Calculated properties

formula  symmetry  case  measured  functional  remark  calculated band gap [eV]
PdPt3Se8  R-3  -  -  GFN1-xTB (tight binding)  -  0.00
MgTi₃Ru₄  R-3m  -1% biaxial strain in the (0001) plane  -  HSE06  -  0.00
SnSc₂Se₂Te₂  P1  -  -  HSE06  -  0.62
PdTe5  C2/m  +2% biaxial strain in the (001) plane, other dimensions held  -  PBEsol  doubtful: it relaxed to a cell whose proportions differ from the given one's by over 8%  0.00
zincblende CdS  -  +1% uniaxial strain along [110]  unstrained CdS (sphalerite, F-43m): band gap 2.42 eV (298 K)  HSE06  -  2.06
SnHgSe₂  I-42d  -  -  PBEsol  -  0.26
Ir₅Pd  Cmmm  -  -  PBEsol+DMFT  -  0.00
LaFCl₂  R3m  -  -  r²SCAN+D3(BJ)  -  4.74
BaAg₂SiS₃Se  Cmm2  -  -  HSE06  -  1.82
Ag₂AuGa₄  C2/m  -  -  HSE06  -  0.00
Mo₂CoNi₂Si₄  P3m1  -  -  r²SCAN+SOC  -  0.00
PtSeO₄  Cmcm  at 5 GPa  -  GW (G0W0 from HSE06)  -  2.07
C₄H₂N₂Se₄  P2₁/c  at 4.5 GPa  -  HSE06  -  0.00
Na2Mn3Cl8  R-3m  spins up-up-down  -  optPBE-vdW  -  1.95
SiTe₂  Pa-3  -  -  PBEsol  -  0.00
IrS2  R-3m  -  IrS2 (Pnma): optical gap 0.9 eV (298 K)  HSE06+D3(BJ)  -  0.00
Co₅AuAgIn₅  Cm  -  -  PBEsol  -  0.00
FeCo₅Ga₂  I4/mmm  +2% uniaxial strain along [100], other dimensions held  -  PBEsol  -  0.00
ordered Hg₀.₂₅Zn₀.₇₅Se  I-42m  -  -  DD-r²SCANH  -  1.73
Eu₃SnSeTe₃  R3m  -  -  r²SCAN  doubtful: so small a gap may close between the k-points  0.03
NbV₄Ni  F-43m  -  -  HSE06  -  0.00
CS2  Cmce  at 2 GPa  -  HSE06+D3  -  3.60
wurtzite-stannite MgCu₂SiS₄  -  -0.75% biaxial strain in the (100) plane  unstrained MgCu2SiS4 (Pmn21): band gap 3.2 eV (powder, UV/Vis/NIR diffuse reflectance)  CAM-B3LYP  -  6.10
Hf₃Zr₆Ti₃Fe₂Se₄  P31m  -  -  HSE06  -  0.00